Calculated properties

r2SCAN gives Sn2Cd2Se3Te (space group C2/m, monoclinic) an average volume per atom of 26.4 Å^3/atom. SevenNet-0 (machine-learned potential) gives FeIr7 (space group Fm-3m, cubic) an average volume per atom of 14.3 Å^3/atom. MACE-MPA-0 (machine-learned potential) gives TiFe4In (space group F-43m, cubic) ((111) in-plane biaxial strain of +2.4%) an average volume per atom of 14.0 Å^3/atom. PET-MAD-S 1.6 (machine-learned potential) predicts that V2Ir3Zn (space group P4/mmm, tetragonal) (external pressure of 3 GPa) has an average volume per atom of 13.5 Å^3/atom. rVV10 gives TaMo3Se6Te2 (space group Cm, monoclinic) (uniaxial strain ε = +2% along [100]) an average volume per atom of 23.4 Å^3/atom. r2SCAN gives Cu5Zn2Ga (space group I4/mmm, tetragonal) (uniaxial strain ε = +1.2% along [110]) an average volume per atom of 12.3 Å^3/atom. rVV10 gives C18H12N4 (space group P-1, triclinic) (external pressure of 1.5 GPa) an average volume per atom of 9.6 Å^3/atom. Experiment gives C18H12N4 (P-1) at ambient pressure a volume of 11.19 Å³/atom (295 K, diffraction). MS0 gives ordered Sn0.8Ge0.2Te (space group I4/mmm, tetragonal) (uniaxial strain ε = -1.5% along [001]) an average volume per atom of 29.9 Å^3/atom.